Computed values

When a (100) slab of WMo in Cmmm, orthorhombic (film thickness 11.1 Å) is calculated with DFT (PBE), the average nearest-neighbour interatomic distance is 2.686 Å, the geometric slab thickness excluding atomic radii is 9.224 Å and the shortest interatomic contact is 2.638 Å.
When a sheet of BiSb3S3Te3 in Cm (1 layer) is calculated with PBE+D3(BJ) (remark: doubtful), the directionally averaged hole effective mass (harmonic mean) is 0.492 m₀.
When CsCNS in Pnma is calculated with PBE+D3(BJ), the calculated largest gap near E$_{F}$ is 4.387 eV and the calculated energy of the lowest unoccupied state relative to the highest occupied state is 4.387 eV.
We ran HSE06 hybrid DFT on a (11$\bar{2}$0) slab of MgPbSSe in R3m, rhombohedral (film thickness 4.0 Å) and found that its VBM depth below vacuum is 5.9 eV.
When a neutral O vacancy (next to 1 Sb and 2 Ta) in TaSbO5 in C2/m (28-atom cell) is calculated with DFT (PBE), the average displacement of first-nearest-neighbor atoms away from the defect site is 0.061 Å and the largest displacement of a host atom is 0.630 Å.
When a (110) slab of NaLiSe in F$\bar{4}$3m, cubic (film thickness 18.4 Å) is calculated with HSE06@PBE (remark: doubtful: the cells may differ in a second way, such as a distortion that only some of them made, so their differences needn't come from the stated change), the VBM depth below vacuum is 5.1 eV.
We ran DFT-LDA on YGa$_{3}$Sc$_{6}$N$_{10}$ in Pm, monoclinic (remark: doubtful: it includes the strain energy of another functional's geometry) and found that its enthalpy of mixing ΔH$_{mix}$ from the C2/m end members Y$_{2}$Sc$_{3}$N$_{5}$ and Ga$_{2}$Sc$_{3}$N$_{5}$ is 31.29 meV per atom.
When a (100) slab of orthorhombic YCrO$_{3}$ (film thickness 11.0 Å) is calculated with DFT (PBEsol) (remark: not the ground state), the magnetic moment per atom is 0.6 μ_B/atom.
When a (111) slab of diamond cubic Si (film thickness: 6.3 Å, termination: H) is calculated with TPSS, the VBM depth below vacuum is 5.0 eV.
When Zr$_{2}$GeSiO$_{8}$ in I$\bar{4}$, tetragonal is calculated with DFT (PBE), the calculated bandgap energy is 4.0 eV.
We ran r2SCAN meta-GGA on Ni substituting for Rh in Ru3RhAl4 in Im-3m (1 in 4) and found that its cell parameter a is 5.948 Å, its average bond length at the dopant site (8 nearest neighbors) is 2.570 Å and its change in cell volume per atom is -0.605 %.
When a (010) slab of Al$_{3}$PAsSb in Cm, monoclinic (film thickness 8.2 Å) is calculated with DFT (PBEsol), the calculated bandgap energy is 1.0 eV.
When a two-dimensional structure of Pt$_{3}$Se$_{2}$S$_{4}$ is calculated with MS2 (remark: doubtful), the directionally averaged hole effective mass (harmonic mean) is 0.784 m₀.
When ZnCd4S4Se in Cm is calculated with DFT (PBEsol), the directionally averaged hole effective mass (harmonic mean) is 0.283 m₀ and the enthalpy of mixing ΔH$_{mix}$ from the Imm2 end members Cd$_{5}$S$_{4}$Se and Zn$_{5}$S$_{4}$Se is 9.459 meV per atom.
We ran PBE+D3(BJ) on a two-dimensional structure of TiSnS$_{2}$Se$_{2}$ in P2/m, monoclinic (layer number N = 1) and found that its energy of cleavage is 0.4 J/m2.
When a (110) slab of PtNi$_{3}$Al$_{4}$ in P4/mmm, tetragonal (film thickness 6.1 Å) is calculated with r2SCAN+rVV10 (remark: doubtful: it includes the strain energy of another functional's geometry), the E$_{surf}$ is 1.8 J/m2.
When Ga$_{3}$Sc$_{2}$AlP$_{6}$ in P31m, trigonal is calculated with MACE-MPA-0 (machine-learned potential), the cell volume per atom is 23 Å3/atom.
When the (010) surface of GaAl2PAs2 in Imm2 (6.0 Å film) is calculated with DFT (PBE), the E$_{surf}$ is 0.8 J/m2.
In the lab, As (R-3m) shows a volume of 21.52 Å³/atom (299 K, diffraction). When gray As is calculated with AM05, the cell volume per atom is 22 Å3/atom.
In the lab, NbReSi (FeTiSi type (oI36), Ima2) shows a band gap of 0 eV (a metal, no gap). We ran RPBE on NbReSi in P$\bar{6}$2m, hexagonal and found that its calculated bandgap energy is 0.0 eV.
We ran DFT-LDA on scandium at the zirconium position (ScZr) in CaZrO$_{3}$ in P3m1, trigonal (biaxially strained by +2% in the ordered crystal's own (0001) plane, 1 out of 6) and found that its cell parameter a is 3.596 Å, its length of lattice vector c is 5.476 Å, its average bond length at the dopant site (4 nearest neighbors) is 2.028 Å and its change in cell volume per atom is 0.172 %.
We ran revPBE on a (100) slab of orthorhombic NiSi in Pnma, orthorhombic (film thickness 7.8 Å) (remark: doubtful: it includes the strain energy of another functional's geometry) and found that its E$_{surf}$ is 2.1 J/m2.
Measurements on GaP0.5As0.5 (alloy, F-43m) find a smallest direct gap of 2.04 eV (polycrystal, 1e+17 carriers per cm³, 300 K, electroreflectance). When a (110) slab of chalcopyrite Ga$_{2}$PAs in I$\bar{4}$2d, tetragonal (film thickness 13.7 Å) is calculated with r2SCAN meta-GGA, the calculated minimum direct band gap is 1.521 eV.
When arsenic at the sulfur position (AsS) (site 1 of 2) in Mg$_{2}$SSe in P3m1, trigonal (substitution level 1/8) is calculated with DFT (PBE), the net spin magnetisation per cell is 1.001 μB and the maximum site-projected spin moment is 0.297 μB.